AM05 predicts that rock-salt strontium monotelluride (space group Fm-3m) has a c33 of 79.7 GPa, a c44 of 14.9 GPa and a c66 of 14.9 GPa.
r2SCAN0 predicts that orthorhombic silicon(IV) sulfide has an atomic volume of 26.6 A^3/atom. In experiments on it, the volume is 24.65 Å³/atom (diffraction).
revTPSS gives bowieite (dirhodium trisulfide) a calculated band gap of 0.40 eV. Experiment gives it a band gap of 0.8 eV (orthorhombic, thermal gap).
revPBE+D3 predicts that CsCl-type TmCd (space group Pm-3m) has a compressional wave velocity v_p of 3.35 km/s, a transverse acoustic velocity of 1.81 km/s and a θ_Debye of 202 K.
B3LYP gives zircon-type yttrium chromate(V) an atomic volume of 13.4 A^3/atom. Experiment gives it a volume of 13.17 Å³/atom (diffraction).
PBE+D3 predicts that barium iron selenide (BaFe₂Se₃) (space group Pnma) has a compressional wave velocity v_p of 3.39 km/s, a transverse acoustic velocity of 1.88 km/s and a θ_Debye of 215 K. Experiment gives BaFe2Se3 (Pnma) a Debye temperature of 183 K (polycrystal, calorimetric, T^3 term of a T^3 + T^5 fit to low-temperature heat capacity).
vdW-DF2 predicts that chromous orthosilicate (space group Fddd) has a unit cell dimension a of 5.838 Å, a cell length b of 10.096 Å and a c of 11.200 Å. Measurements on it find a = 5.701, b = 9.585, c = 11.165 Å (diffraction, on the paper's own axes).
r2SCAN+D4 predicts that scheelite-type BaWO4 (space group I41/a) has a static ε_r of 8.6. As measured, it has a static permittivity of 8.1 (scheelite, ceramic, at microwave frequency).